Computed values

Calculations on MgSn5O6 [Pm] (at 7.5 GPa) with r²SCAN+D3(BJ) yield a volume of 15.4 A^3/atom. Calculations on hexagonal Y$_5$Pb$_3$ [#193] with PET-OMAD-S (machine-learned potential) yield a volume of 28.4 A^3/atom. Calculations on MgZnSiO4 [Imma] (+1.2% uniaxial strain along [001]) with DFT (PBEsol) yield a volume of 9.6 A^3/atom. Calculations on cubic perovskite cesium cadmium fluoride [#221] (+3.6% uniaxial strain along [001]) with PBE+D3 yield a volume of 19.0 A^3/atom. With rigid-ion Morse (force field), we obtain for orthorhombic BaSc$_2$TiO$_6$ [#44] a volume of 12.9 A^3/atom. Calculations on trigonal Cr$_2$Mn$_2$Sb$_2$O$_9$ [#165] with PBE+U yield a volume of 11.9 A^3/atom. Calculations on orthorhombic TmVP$_4$ [#55] with DFT (PBE) yield a volume of 17.8 A^3/atom. With DFT (PBEsol), we obtain for monoclinic CoNiAu$_2$Sn$_4$ [#10] (+3% biaxial strain in the (100) plane) a volume of 19.8 A^3/atom. Calculations on orthorhombic ordered AgIn$_{0.5}$Ga$_{0.5}$Te$_2$ [#40] with DFT (PBE) yield a volume of 33.6 A^3/atom. In experiments on ZnF2 (P42/mnm), the volume is 11.56 Å³/atom (diffraction). Calculations on orthorhombic zinc fluoride (ZnF$_2$) [#60] with DFT (PBE) yield a volume of 11.9 A^3/atom. Calculations on tetragonal GeBi$_2$S$_2$Te$_2$ [#119] (at 6 GPa) with MACE-MPA-0 (machine-learned potential) yield a volume of 27.4 A^3/atom. Calculations on hexagonal calcium digermanide (CaGe$_2$) [#186] (+3% biaxial strain in the (0001) plane) with PET-MAD-S 1.6 (machine-learned potential) yield a volume of 24.5 A^3/atom. With PET-OMat-S (machine-learned potential), we obtain for HgZnS2 [P3m1] a volume of 23.4 A^3/atom. With DFT (PBEsol), we obtain for hexagonal AuCo$_4$In$_3$ [#187] (at 2.5 GPa) a volume of 15.9 A^3/atom. With MACE-MPA-0+D3(BJ) (machine-learned potential), we obtain for As4OSe4Te [Cm] a volume of 23.4 A^3/atom. When unstrained Cu2CdSnSe4 (I-42m) is measured, the volume is 24.26 Å³/atom (diffraction). Calculations on stannite copper cadmium tin selenide (+2% biaxial strain in the (001) plane) with CHGNet 0.3.0 (machine-learned potential) yield a volume of 25.5 A^3/atom. Experimentally, unstrained Sr2RuO4 (I4/mmm) has a volume of 13.60 Å³/atom (diffraction). With DFT (PBEsol), we obtain for K2NiF4-type distrontium ruthenate (-4.5% biaxial strain in the (001) plane) a volume of 12.4 A^3/atom. With DFT (PBEsol), we obtain for monoclinic Nb$_2$NAsO [#10] (at 4 GPa) a volume of 17.5 A^3/atom. With PET-OMat-S (machine-learned potential), we obtain for orthorhombic iron digermanide (FeGe$_2$) [#69] a volume of 14.6 A^3/atom. Calculations on monoclinic YAl$_3$B$_2$N$_6$ [#8] with DFT (PBEsol) yield a volume of 10.6 A^3/atom. With DFT (PBEsol), we obtain for AuGaSTe [Fmmm] (at 1 GPa) a volume of 20.9 A^3/atom. With PET-OMat-S (machine-learned potential), we obtain for hexagonal CuRhAs [#189] a volume of 14.7 A^3/atom. Calculations on VWN2 [R-3m] (at 10 GPa) with DFT (PBEsol) (remark: doubtful) yield a volume of 9.1 A^3/atom. Calculations on monoclinic ordered Si$_{0.5}$Ge$_{0.125}$Sn$_{0.375}$ [#8] with DFT (PBEsol) yield a volume of 25.3 A^3/atom. In the lab, unstrained SiO2 (C2221) shows a volume of 15.08 Å³/atom (diffraction). With WC, we obtain for orthorhombic tridymite (SiO2) [C2221] (-0.75% uniaxial strain along [100]) a volume of 13.9 A^3/atom. When Na2SeO4 (Fddd) is measured, the volume is 13.94 Å³/atom (diffraction). With DFT (PBE), we obtain for orthorhombic sodium selenate (Na$_2$SeO$_4$) [#70] a volume of 14.6 A^3/atom. With PET-OMAD-S+D3(BJ) (machine-learned potential), we obtain for monoclinic In$_4$Al$_2$B$_2$Sb$_3$As$_5$ [#5] a volume of 23.9 A^3/atom. Calculations on orthorhombic BaMg$_{14}$Ga [#38] (-1% biaxial strain in the (010) plane) with DFT-LDA yield a volume of 22.9 A^3/atom. With SevenNet-l3i5 (machine-learned potential), we obtain for trigonal Al$_3$As$_2$Sb [#156] (-1.5% uniaxial strain along [1-100]) a volume of 25.5 A^3/atom. Calculations on cubic Li$_5$BiO [#216] with PBE+D3(BJ)+SOC yield a volume of 16.6 A^3/atom. Calculations on PbGe5C2 [P3m1] with rev-vdW-DF2 yield a volume of 20.8 A^3/atom. Calculations on hexagonal ditantalum nitride [#162] (+1.2% uniaxial strain along [0001]) with PET-OMat-S (machine-learned potential) yield a volume of 13.5 A^3/atom.